Computed values

- rock-salt NaBr (Fm-3m), (001) surface, 11.8 Å film: PET-MAD-S 1.6+D3(BJ) (machine-learned potential) surface energy per unit area 0.3 J m-2; vs expt.: surface energy = 0.178 J/m² ((001) face, extrapolated to 0 K, cleavage or contact angle)
- PtPb4 (Ccce): SevenNet-0 (machine-learned potential) average volume per atom 29 Å3/atom; vs expt.: PtPb4 (P4/nbm): volume = 26.55 Å³/atom (diffraction)
- gallium aluminum oxide (GaAlO₃) (R3c): PBE lattice parameter a 4.937 Å, lattice constant c 13.34 Å, density 5.120 g/cc, mean nearest-neighbour distance 1.901 Å, avg. distance from Ga to its 6 NNs 2.028 Å
- Bi₃SbTe₆ (Cm), 2D sheet, 2 layers thick: HSE06@PBE calculated smallest valence-to-conduction band gap at the same k-point 0.803 eV
- Cu, cobalt substitutional, 1/27 substitution: optB88-vdW (remark: doubtful: it includes the strain energy of another functional's geometry) substitutional energy 0.5 eV
- AlB2-type CrB₂ (P6/mmm), (11-20) slab, 7.4 Å thick: PBEsol net spin moment 0.1 μB per atom
- SnSiGe2 (R3m), (11-20) surface, 6.2 Å film, hydrogen-capped: PBE electron affinity 3.2 eV
- scandium indium nitride (Sc₃InN₄) (P-43m): PET-MAD-S 1.6 (machine-learned potential) enthalpy of mixing ΔH_mix from the F-43m end members ScN and InN -7.022 meV atom⁻¹
- diamond cubic Sn, (110) slab, H-terminated 11.7 Å slab: rVV10 VBM depth below vacuum 4.6 eV
- Si₄N₄SO (Cm), neutral vacant nitrogen site (site 2 of 2), 30-site supercell: PBE maximum spin magnetic moment on a single atom 0.165 μB
- Sb2Te3 (Pnma), sheet, 1 layer: PBE+D3(BJ) cleavage energy 0.5 J m-2
- KNi2Se2 (I4/mmm), neutral Ni vacancy, 25-atom cell: PBEsol mean outward relaxation of the nearest neighbours around the defect -0.020 Å, maximum atomic displacement in the host lattice 0.044 Å
- MnFe2Ge (R-3m), neutral Mn vacancy, 32-atom cell: PBE mean outward relaxation of the nearest neighbours around the defect 0.030 Å, maximum atomic displacement in the host lattice 0.070 Å
- Mo3SnS8 (P-6m2), Re substituting for Mo (site 2 of 2), 16.7% Re: vdW-DF density of states within about 0.4 eV of the Fermi energy 0.190 states/eV per atom, spin polarization ratio near the Fermi energy 5.86 %
- strontium titanium tin oxide (Sr₂TiSnO₆) (Fm-3m): PBE+U average volume per atom 13 Å3/atom
- vanadium platinum silicide (VPtSi) (F-43m), (110) slab, 8.1 Å thick: PBEsol work function φ 4.6 eV
- In₂SeS (P3m1), 2D sheet, 2 layers thick: PBE+D3(BJ) cleavage energy 0.3 J m-2
- scandium magnesium carbide (Sc₃MgC) (Pm-3m): vdW-DF-cx bulk modulus B_0 87 GPa
- Ga₄TeSe₂S (P3m1), neutral gallium antisite on the sulfur site, 32-atom supercell, referenced to the pure elements: LDA (remark: doubtful: it includes the strain energy of another functional's geometry) E_f 2.9 eV
- barium germanide (BaGe₅) (Imma): rSCAN density of states within about 0.4 eV of the Fermi energy 0.250 states/eV per atom
- Ni-Cu-Al compound NiCuAl (P3m1), germanium at the aluminum position, x_Ge = 25%: TPSS density of states within about 0.4 eV of the Fermi energy 0.569 states/eV per atom
- HfSi₂C₃ (Cmc2₁): PBEsol average volume per atom 12 Å3/atom
- rock-salt YAs (Fm-3m): r²SCAN lattice parameter a 5.825 Å; vs expt.: a = 5.786 Å (NaCl type)
- InS (P63/mmc), sheet, 3 layers: HSE06@PBE calculated energy band gap 1.9 eV; vs expt.: bulk InS (orthorhombic, Pnnm): band gap = 1.9 eV
- MgCd₃S₂Se₂ (P3m1), gold at the magnesium position, 1/4 substitution: PBEsol (remark: doubtful: the moment doesn't fit the electron count, so bands are partly filled on this k-mesh) calculated largest eigenvalue gap in the neighborhood of the Fermi level 0.612 eV, calculated HOMO-LUMO gap 0.000 eV
- Hf₂ZrC₂N (P3m1), neutral zirconium antisite on the hafnium site (next to 3 C and 3 N), biaxially strained by +2.4% in the (0001) plane, cell of 24 atoms: PBEsol density of states within about 0.4 eV of the Fermi energy 0.182 states/eV per atom
- LiSbSeS (Pm): PBE maximum phonon frequency at Γ (simulation cell) 335.3 1/cm
- Cd₂SSe (P4/nmm): r2SCAN+D4 (remark: doubtful: it includes the strain energy of another functional's geometry) E_f -0.7 eV per atom
- LiPd7 (Fm-3m), neutral Pd vacancy (next to 2 Li and 10 Pd), 32-atom cell: optB88-vdW (remark: doubtful) density of states within about 0.4 eV of the Fermi energy 1.143 states/eV per atom
- InGaPSb (R3m), (11-20) slab, 8.4 Å thick: PBEsol surface energy per unit area 0.3 J m-2
- β-WP₂, (010) slab, 22.2 Å thick: MACE-MPA-0 (machine-learned potential) surface energy per unit area 1.2 J m-2
- cobalt nickel silicide (CoNi₂Si₆) (P-3m1), (10-10) slab, 6.6 Å thick: vdW-DF density of states within about 0.2 eV of the Fermi energy 0.524 states/eV per atom